First-principles data

compound; space group; case; lab value; functional; remark; result
MgCu2-type Al2Sc; -; -; -; PET-OMAD-S (machine-learned potential); -; "shear modulus (Hill average) 60.30 GPa; Young's modulus (Hill average) 144.7 GPa; elastic constant C11 167.9 GPa; elastic constant C12 36.33 GPa; elastic constant C44 56.89 GPa; Poisson's ratio (Hill average) 0.199"
trigonal Cs3BrCl2; P-3m1, no. 164; -; -; DFT (PBEsol); -; "shear modulus (Hill average) 9.87 GPa; Young's modulus (Hill average) 24.92 GPa; highest zone-centre vibration of the computed cell 105.4 cm⁻¹; energy of mixing from CsCl and CsBr in the Pm-3m structure 5.987 meV/atom; Poisson's ratio (Hill average) 0.262; longitudinal speed of sound in a polycrystal 2.668 km/s"
cubic CaCl2; Fm-3m, no. 225; -; -; DFT (PBEsol); -; "shear modulus (Hill average) 14.86 GPa; Young's modulus (Hill average) 40.04 GPa; elastic constant C11 94.69 GPa; elastic constant C12 18.05 GPa; elastic constant C44 6.89 GPa"
trigonal GaBP2; P3m1, no. 156; -; -; PET-MAD-S 1.6 (machine-learned potential); -; "shear modulus (Hill average) 80.88 GPa; Young's modulus (Hill average) 195.5 GPa; elastic constant C11 212.7 GPa; elastic constant C12 56.08 GPa; elastic constant C13 43.24 GPa; elastic constant C33 305.4 GPa"
B1 RbCl; -; -; shear modulus = 7.8 GPa, Young's modulus = 19.73 GPa (NaCl structure, polycrystal, 298 K, Voigt-Reuss-Hill average of single-crystal constants, from single-crystal elastic constants), C11 = 36.4 GPa (rocksalt), C12 = 6.153 GPa (NaCl type, single crystal, 298 K, adiabatic), C44 = 4.7 GPa (cubic, 298 K), Poisson's ratio = 0.29 (cubic, 293 K, polycrystalline average calculated from single-crystal elastic data); DFT (PBE); -; "shear modulus (Hill average) 7.67 GPa; Young's modulus (Hill average) 19.51 GPa; elastic constant C11 31.80 GPa; elastic constant C12 5.44 GPa; elastic constant C44 5.26 GPa; Poisson's ratio (Hill average) 0.271"
zircon VLuO4; -; at 3 GPa; -; DFT (PBEsol); -; "shear modulus (Hill average) 56.79 GPa; Young's modulus (Hill average) 152.6 GPa; elastic constant C11 295.1 GPa; elastic constant C12 67.55 GPa; elastic constant C13 102.4 GPa"
Al3Ag; P4/mmm; on the lattice of Ru3Ag; -; MACE-MPA-0 (machine-learned potential); -; "shear modulus (Hill average) 40.63 GPa; Young's modulus (Hill average) 113.0 GPa; elastic constant C11 280.9 GPa; elastic constant C12 130.9 GPa; elastic constant C13 130.9 GPa; elastic constant C33 213.6 GPa"
ScAlAs2; P3m1; -; -; PET-MAD-S 1.6 (machine-learned potential); -; "shear modulus (Hill average) 12.08 GPa; Young's modulus (Hill average) 34.03 GPa; elastic constant C11 86.40 GPa; elastic constant C12 45.28 GPa; elastic constant C13 48.44 GPa; elastic constant C33 99.29 GPa"
trigonal GaScN2; P3m1, no. 156; -3% biaxial strain in the (0001) plane; -; DFT (PBEsol); -; "shear modulus (Hill average) 54.39 GPa; Young's modulus (Hill average) 148.3 GPa; elastic constant C11 287.5 GPa; elastic constant C12 138.9 GPa; elastic constant C13 127.5 GPa"
tetragonal Ge3Si; P-4m2, no. 115; -; -; PET-OMAD-S (machine-learned potential); -; "shear modulus (Hill average) 42.72 GPa; Young's modulus (Hill average) 106.5 GPa; elastic constant C11 134.6 GPa; elastic constant C12 26.77 GPa; elastic constant C13 49.32 GPa; elastic constant C33 110.4 GPa"
SrMoS4; I41/a; -; -; PET-OMAD-S (machine-learned potential); -; "shear modulus (Hill average) 11.54 GPa; Young's modulus (Hill average) 31.36 GPa; elastic constant C11 55.91 GPa; elastic constant C12 29.46 GPa; elastic constant C13 28.30 GPa; elastic constant C33 49.19 GPa"
wurtzite GaN; -; at 6 GPa; GaN (P63mc) at ambient pressure: shear modulus = 120 GPa (isotropic average), Young's modulus = 295 GPa (nanoindentation), C11 = 390 GPa (single crystal, 300 K), C12 = 145 GPa (298 K), C13 = 106 GPa (single crystal, 300 K); DFT (PBEsol); -; "shear modulus (Hill average) 107.4 GPa; Young's modulus (Hill average) 276.3 GPa; elastic constant C11 372.0 GPa; elastic constant C12 156.6 GPa; elastic constant C13 118.0 GPa"
tetragonal HgMg2SSe2; I-4m2, no. 119; -; -; PET-OMat-S (machine-learned potential); -; "shear modulus (Hill average) 16.68 GPa; Young's modulus (Hill average) 44.70 GPa; elastic constant C11 75.03 GPa; elastic constant C12 27.92 GPa; elastic constant C13 40.18 GPa; elastic constant C33 54.84 GPa"
rock-salt NbC; Fm-3m, no. 225; at 7.5 GPa; "NbC (Fm-3m) at ambient pressure: shear modulus = 182 GPa, Young's modulus = 580 GPa, Poisson's ratio = 0.22 (experiment of Brown et al. 1966); NbC (rock salt, Fm-3m) at ambient pressure: C11 = 620 GPa (single crystal), C12 = 200 GPa (single crystal), C44 = 150 GPa (single crystal)"; PET-OMAD-S (machine-learned potential); -; "shear modulus (Hill average) 148.3 GPa; Young's modulus (Hill average) 382.9 GPa; elastic constant C11 617.0 GPa; elastic constant C12 149.5 GPa; elastic constant C44 108.4 GPa; Poisson's ratio (Hill average) 0.291"
O3-ScNaO2; -; -; -; PET-OMAD-S (machine-learned potential); -; "shear modulus (Hill average) 72.60 GPa; Young's modulus (Hill average) 176.9 GPa; elastic constant C11 268.2 GPa; elastic constant C12 67.15 GPa; elastic constant C13 33.89 GPa; elastic constant C33 168.5 GPa"
dhcp La; P63/mmc; -; shear modulus = 14.3 GPa (α, 298 K), Young's modulus = 37.9 GPa; PET-OMAD-S (machine-learned potential); doubtful: it relaxed to a cell whose proportions differ from the given one's by over 8%; "shear modulus (Hill average) 2.71 GPa; Young's modulus (Hill average) 7.87 GPa; elastic constant C11 34.09 GPa; elastic constant C12 30.69 GPa; elastic constant C13 22.70 GPa; elastic constant C33 39.06 GPa"
MoH2; Fm-3m; -; -; PET-MAD-S 1.6 (machine-learned potential); -; "shear modulus (Hill average) 112.8 GPa; Young's modulus (Hill average) 285.0 GPa; elastic constant C11 356.5 GPa; elastic constant C12 109.0 GPa; elastic constant C13 135.9 GPa; elastic constant C33 328.9 GPa"
cubic Zn4TeS3; P-43m, no. 215; -; -; PET-OMAD-S (machine-learned potential); -; "shear modulus (Hill average) 29.06 GPa; Young's modulus (Hill average) 76.14 GPa; highest zone-centre vibration of the computed cell 293.3 cm⁻¹; energy of mixing from ZnTe and ZnS in the F-43m structure 49.43 meV/atom; Poisson's ratio (Hill average) 0.310; longitudinal speed of sound in a polycrystal 4.720 km/s"
trigonal AlGa2P2Sb; P3m1, no. 156; -; -; DFT-LDA; -; "shear modulus (Hill average) 41.38 GPa; Young's modulus (Hill average) 104.8 GPa; elastic constant C11 135.4 GPa; elastic constant C12 48.48 GPa; elastic constant C13 38.51 GPa; elastic constant C33 151.4 GPa"
B2 ScRu; Pm-3m; -; Young's modulus = 155 GPa (B2); PET-OMAD-S (machine-learned potential); -; "shear modulus (Hill average) 48.80 GPa; Young's modulus (Hill average) 131.3 GPa; elastic constant C11 227.2 GPa; elastic constant C12 98.07 GPa; elastic constant C44 40.43 GPa; Poisson's ratio (Hill average) 0.345"
tetragonal AlRu2Ta3; P4/mmm, no. 123; -; -; PET-OMat-S (machine-learned potential); -; "shear modulus (Hill average) 80.28 GPa; Young's modulus (Hill average) 210.9 GPa; elastic constant C11 343.6 GPa; elastic constant C12 112.9 GPa; elastic constant C13 142.2 GPa; elastic constant C33 233.7 GPa"
tetragonal ZnMgSe2; P-4m2, no. 115; -; -; DFT (PBEsol); -; "shear modulus (Hill average) 19.70 GPa; Young's modulus (Hill average) 52.87 GPa; highest zone-centre vibration of the computed cell 303.6 cm⁻¹; energy of mixing from ZnSe and MgSe in the F-43m structure 16.15 meV/atom; Poisson's ratio (Hill average) 0.342; longitudinal speed of sound in a polycrystal 4.394 km/s"
zinc-blende InSb; F-43m, no. 216; at 8 GPa; "InSb (ZnS type, F-43m) at ambient pressure: C12 = 36.7 GPa (single crystal, adiabatic); InSb (cubic, F-43m) at ambient pressure: C44 = 30.2 GPa (single crystal, 298 K); InSb (zincblende, F-43m) at ambient pressure: shear modulus = 24.2 GPa (isotropic polycrystal average), Young's modulus = 61.9 GPa (isotropic polycrystal average), C11 = 67 GPa (single crystal, 298 K, adiabatic)"; DFT (PBEsol); -; "shear modulus (Hill average) 19.69 GPa; Young's modulus (Hill average) 54.52 GPa; elastic constant C11 94.55 GPa; elastic constant C12 70.57 GPa; elastic constant C44 27.46 GPa"
tetragonal ZrH2; -; -; -; PET-OMAD-S (machine-learned potential); -; "shear modulus (Hill average) 22.69 GPa; Young's modulus (Hill average) 64.27 GPa; elastic constant C11 183.9 GPa; elastic constant C12 108.3 GPa; elastic constant C13 112.1 GPa; elastic constant C33 135.3 GPa"